Computed values

Pt2 S2 Se4 Ta1 (space group #156) was studied in r2SCAN+rVV10, where its V/N equals 21 Å³/atom. Within r²SCAN, ε1-Cu3Ge (space group #59) (-1% uniaxial deformation along [001]) is found to have a density of states within about 0.2 eV of the Fermi energy of 0.258 states/eV per atom, a total energy per atom referenced to zero strain of 0.359 meV per atom and an axial stress under uniaxial loading (tensile positive) of -1.094 GPa. Rb2LiTlCl6 (space group Fm-3m) was studied in r²SCAN, where its ε_s equals 14. Within r²SCAN, Ba1 C1 Cd1 F2 O3 (space group #176) is found to have a mass density of 5.404 g/cm³, a mean NN distance of 1.817 Å, a unit-cell parameter a of 4.965 Å, a lattice constant c of 10.01 Å and a mean Cd-site bond distance (CN = 5) of 2.258 Å. Within optPBE-vdW, Nb2 Pd1 (space group #140) is found to have a V/N of 18 Å³/atom. Within PET-OMAD-S (machine-learned potential), Pb1 Se2 Zn1 (space group #31) is found to have a V/N of 27 Å³/atom. In1 Ir1 S1 (space group #31) was studied in SOGGA (remark: doubtful), where its ε_s equals 32. Within HSE, As1 Ti1 (space group #129) is found to have a calculated VBM–CBM gap of 0.0 eV. When As1 Ti1 (P63/mmc) is measured, the band gap is 0 eV (metallic, no gap).